DFT results

Measurements on EuMg2Sb2 (P-3m1) find a volume of 29.49 Å³/atom (diffraction).
Task: estimate the BLYP result for EuMg2Sb2 (P-3m1).
Answer: cell volume per atom 31.2 Å³ per atom

As measured, Sr2YNbO6 (P21/c) has a band gap of 3.9 eV (powder, diffuse reflectance).
Task: estimate the HSEsol result for monoclinic double perovskite Sr2YNbO6.
Answer: theoretical lowest direct bandgap 4.98 eV

Experimentally, Ce2O3 (P-3m1) has a band gap of 2.4 eV.
Q: What does G₀W₀@r2SCAN+U give for Ce2O3 (P-3m1) (on the r2SCAN+U structure)?
A: The theoretical bandgap is 1.99 eV.

Task: estimate the RPA result for YAg (Pm-3m) (on the r2SCAN structure).
Answer: cohesive energy 3.81 eV atom⁻¹

As measured, BaMoO4 (I41/a) has a volume of 16.67 Å³/atom (298 K, diffraction).
Task: estimate the HSE06+D3 result for scheelite-type BaMoO4 (I41/a).
Answer: cell volume per atom 16.3 Å³ per atom

In the lab, CeAl2 (Fd-3m) shows an ordered moment of 0.89 μB (for Ce, maximum value in modulated-moment structure).
Task: estimate the revPBE+D3 result for CeAl2 (Fd-3m).
Answer: spin moment of cerium 0.67 μB

When LiF (Fm-3m) is measured, a = 4.02 Å (X-ray diffraction).
Task: estimate the optB86b-vdW result for B1 LiF.
Answer: lattice parameter a 4.030 Å

Experimentally, UO2 (Fm-3m) has a band gap of 2.0 eV (fluorite).
Task: estimate the LDA result for cubic UO2.
Answer: theoretical bandgap 0.00 eV

Experimentally, SiI4 (Pa-3) has a = 11.99 Å (cubic, X-ray diffraction).
Q: What does LDA give for SiI4 (Pa-3)?
A: The lattice parameter a is 11.453 Å.

Experiment gives PrH2 (Fm-3m) a = 5.518 Å (β (fluorite), 300 K).
Task: estimate the MS2 result for PrH2 (Fm-3m).
Answer: lattice parameter a 5.515 Å

Q: What does revTPSS give for Fe2B2O5 (P-1)?
A: The ΔH_f is -1.68 eV atom⁻¹.

In the lab, Mg3Sb2 (P-3m1) shows a formation enthalpy of -68.1 kcal/mol.
Task: estimate the r2SCAN+rVV10 result for alpha-Mg3Sb2.
Answer: ΔH_f -0.49 eV atom⁻¹

In experiments on WC (P-6m2), the bulk modulus is 384 GPa (multi-anvil XRD equation of state).
Task: estimate the r2SCAN0 result for hexagonal WC (P-6m2).
Answer: K_0 439 GPa

In experiments on Sb2Te3 (R-3m), a = 4.265, c = 30.444 Å (powder X-ray diffraction).
Q: What does SCAN give for tellurantimony (Sb2Te3)?
A: The lattice parameter a is 4.295 Å and the lattice parameter c is 31.827 Å.

Experiment gives Rb(H2SeO3)(HSeO3) (P212121) a volume of 13.84 Å³/atom (diffraction).
Task: estimate the PBEsol result for Rb(H2SeO3)(HSeO3) (P212121).
Answer: cell volume per atom 13.7 Å³ per atom

When CeFe4P12 (Im-3) is measured, the bulk modulus is 162 GPa (filled skutterudite, high-pressure X-ray diffraction).
Q: What does PBEsol give for filled skutterudite CeFe4P12 (Im-3)?
A: The K_0 is 178 GPa.

In experiments on NbNi3 (Pmmn), the formation enthalpy is -130 kJ/mol (give or take 0.049, by calorimetry).
Q: What does revTPSS give for NbNi3 (Pmmn)?
A: The ΔH_f is -0.31 eV atom⁻¹.

As measured, GeO2 (P3121) has a formation enthalpy of -131.7 kcal/mol (quartz type).
Task: estimate the r2SCAN+D4 result for alpha-quartz GeO2 (P3121).
Answer: ΔH_f -1.80 eV atom⁻¹

Measurements on BeS (F-43m) find a cohesive energy of 824 kJ/mol (heats of formation).
Task: estimate the AFQMC result for zinc-blende BeS (single point on the r2SCAN geometry).
Answer: cohesive energy 4.59 eV atom⁻¹

Experiment gives CdSnAs2 (I-42d) a Young's modulus of 75.3 GPa.
Q: What does PBE+D3 give for chalcopyrite CdSnAs2 (I-42d)?
A: The polycrystalline shear modulus G is 22.8 GPa, the polycrystalline elastic modulus E is 59.9 GPa, the Poisson's ratio (polycrystalline average) is 0.312, the single-crystal elastic constant C11 is 72.6 GPa, the single-crystal elastic constant C12 is 43.5 GPa and the single-crystal elastic constant C13 is 43.6 GPa.

Q: What does PBE give for K3B6O10Br (R3m)?
A: The ΔH_f is -2.35 eV atom⁻¹.

Task: estimate the r2SCAN0 result for Ruddlesden–Popper Sr3Ti2O7 (I4/mmm) (on the r2SCAN structure).
Answer: theoretical lowest direct bandgap 4.77 eV

Q: What does HSE06 give for CsSbS2 (P21/c)?
A: The theoretical lowest direct bandgap is 2.77 eV.

Q: What does r2SCAN give for CaMn2O4 (Pbcm)?
A: The ΔH_f is -2.50 eV atom⁻¹.